{"compound": "WMoO6", "space_group": "Amm2, no. 38", "method": "GGA-PBE", "remark": "doubtful: it includes the strain energy of another functional's geometry", "formation energy [eV per atom]": -2.00}
{"compound": "Zr5AgSb3", "space_group": "P63/mcm, no. 193", "system": "-0.8% uniaxial strain along [11-20]", "method": "PET-OMat-S (machine-learned potential)", "energy relative to the unstrained cell [meV/atom]": 0.690, "uniaxial stress, positive in tension [GPa]": -1.268}
{"compound": "WMo2ReS8", "space_group": "Imm2, no. 44", "system": "+2.4% biaxial strain in the (010) plane", "method": "PBE+D3(BJ)", "remark": "doubtful", "density of states within about 0.4 eV of the Fermi level [states/eV per atom]": 0.266}
{"compound": "Mn2Fe3", "space_group": "Fmmm, no. 69", "system": "-3.6% biaxial strain in the (001) plane", "method": "optB88-vdW", "magnetic moment [μB per atom]": 1.47}
{"compound": "CsAu3O2", "space_group": "P-3m1, no. 164", "method": "GGA-PBE", "remark": "without LO-TO splitting", "highest zone-center phonon [cm⁻¹]": 528}
{"compound": "GaSc2BN4", "space_group": "Pm, no. 6", "method": "HSEsol", "theoretical band gap [eV]": 3.03}
{"compound": "TiSiC2", "space_group": "P-4m2", "method": "PET-OMat-S (machine-learned potential)", "formation energy [eV per atom]": -0.05}
{"compound": "ScInGa2O6", "space_group": "P3m1, no. 156", "method": "GGA-PBEsol", "volume [Å³ per atom]": 11.6}
{"compound": "Ir3Al", "space_group": "Pm-3m, no. 221", "system": "on the lattice of Ir3In", "method": "MS2", "density of states within about 0.2 eV of the Fermi level [states/eV per atom]": 1.149, "mean Fermi velocity [10⁵ m/s]": 3.048}
{"compound": "Al2CS", "space_group": "P3m1, no. 156", "system": "-2.4% biaxial strain in the (11-20) plane, other dimensions held", "method": "PBEsol+D3", "theoretical smallest direct gap [eV]": 2.365}
{"compound": "GaAlNAs", "space_group": "P3m1, no. 156", "system": "+2% biaxial strain in the (0001) plane", "method": "r²SCAN", "volume [Å³ per atom]": 17.0}
{"compound": "hexagonal diamond Si", "space_group": "P63/mmc", "system": "-0.5% uniaxial strain along [1-100]", "method": "GGA-PBEsol", "volume [Å³ per atom]": 20.0, "experimental value": "unstrained Si (Fd-3m): volume 20.02 Å³/atom (300 K, diffraction)"}
{"compound": "RhO2 (rhodium dioxide)", "system": "2D sheet, +2% biaxial strain in its plane", "method": "GGA-PBEsol", "work function [eV]": 6.88}
{"compound": "2H-copper gallium oxide", "space_group": "P63/mmc, no. 194", "method": "MACE-MPA-0 (machine-learned potential)", "volume [Å³ per atom]": 11.5, "experimental value": "CuGaO2 (R-3m): volume 11.32 Å³/atom (diffraction)"}
{"compound": "monoclinic Cr3Se4", "method": "GGA-PBE", "density of states within about 0.2 eV of the Fermi level [states/eV per atom]": 0.327, "spin polarisation near the Fermi level [%]": 78.37, "largest spin moment on one atom [μB]": 3.374, "experimental value": "ordered moment 4 μB (for Cr, 4.2 K, Cr I site)"}
{"compound": "WTiSi2", "space_group": "Pmc21, no. 26", "method": "GGA-PBEsol", "lattice constant a [Å]": 3.924, "lattice constant b [Å]": 4.816, "lattice constant c [Å]": 5.992, "density [g/cm³]": 8.442, "mean distance to the nearest neighbour [Å]": 2.484, "shortest distance from W to its first shell of neighbours [Å]": 2.505}